TaMoC2 (space group P4/mmm), -1% uniaxial strain along [110] by r²SCAN+D3(BJ) => V/N 10.6 Å³ per atom
cubic lanthanum aluminium oxide (space group Pm-3m), +2% uniaxial strain along [001] by WC => V/N 10.9 Å³ per atom; vs experiment: unstrained LaAlO3 (Pm-3m): volume 11.11 Å³/atom (diffraction)
β-Mg3As2 (space group P-3m1), +1% biaxial strain in the (10-10) plane by GGA-PBEsol => V/N 21.3 Å³ per atom; vs experiment: unstrained Mg3As2 (Pn-3m): volume 22.70 Å³/atom (diffraction)
ZnBi2PbO6 (space group R3) by GGA-PBE => V/N 15.1 Å³ per atom
GaAlSe3 (space group Cm) by PW91 => V/N 23.1 Å³ per atom
kesterite Cu2ZnGeTe4 by r²SCAN => V/N 27.2 Å³ per atom
PbCdO2 (space group P4/mmm) by PET-OMat-S (machine-learned potential) => V/N 16.0 Å³ per atom
chalcopyrite lithium indium ditelluride (space group I-42d) by r²SCAN => V/N 33.3 Å³ per atom
Li2ClBr (space group P3m1), -1% biaxial strain in the (0001) plane by PET-MAD-S 1.6 (machine-learned potential) => V/N 22.4 Å³ per atom
Ba3Sr3Mn2N6 (space group P-6), +4.5% biaxial strain in the (0001) plane by PET-OMat-S (machine-learned potential) => V/N 23.3 Å³ per atom
FeCoNi (space group Imm2), +1% biaxial strain in the (001) plane by MACE-MPA-0 (machine-learned potential) => V/N 11.4 Å³ per atom
Al2GaP3 (space group P3m1) by GFN1-xTB (tight binding) => V/N 21.8 Å³ per atom
Rh2NiCu2Al5 (space group C2/m) by RPBE => V/N 14.4 Å³ per atom
In5PAs4 (space group I-4) by SevenNet-0 (machine-learned potential) => V/N 28.8 Å³ per atom
CSi9 (space group I-4) by PET-OMat-S (machine-learned potential) => V/N 17.9 Å³ per atom
ZrSi4C5 (space group R3m) by r²SCAN+D3(BJ) => V/N 11.4 Å³ per atom
Ru7Ir3 (space group P3m1) by MACE-MPA-0 (machine-learned potential) => V/N 14.0 Å³ per atom
chalcopyrite magnesium silicon arsenide by SevenNet-l3i5 (machine-learned potential) => V/N 24.1 Å³ per atom
VFe2Al (space group Fm-3m) by GGA-PBE => V/N 11.6 Å³ per atom
ZrMoN2 (space group P-6m2), +1% biaxial strain in the (0001) plane by PET-OMAD-S (machine-learned potential) => V/N 10.8 Å³ per atom
Ni4GeSi3 (space group R3), -2.25% biaxial strain in the (10-10) plane by GGA-PBE => V/N 11.8 Å³ per atom
HfSnSi2O8 (space group I-4m2) by GGA-PBEsol => V/N 10.7 Å³ per atom
Hf3TiO8 (space group P2/m), at 6 GPa by PET-MAD-S 1.6 (machine-learned potential) => V/N 11.7 Å³ per atom
GaAlO3 (space group Cm), at 3 GPa by GGA-PBEsol => V/N 9.8 Å³ per atom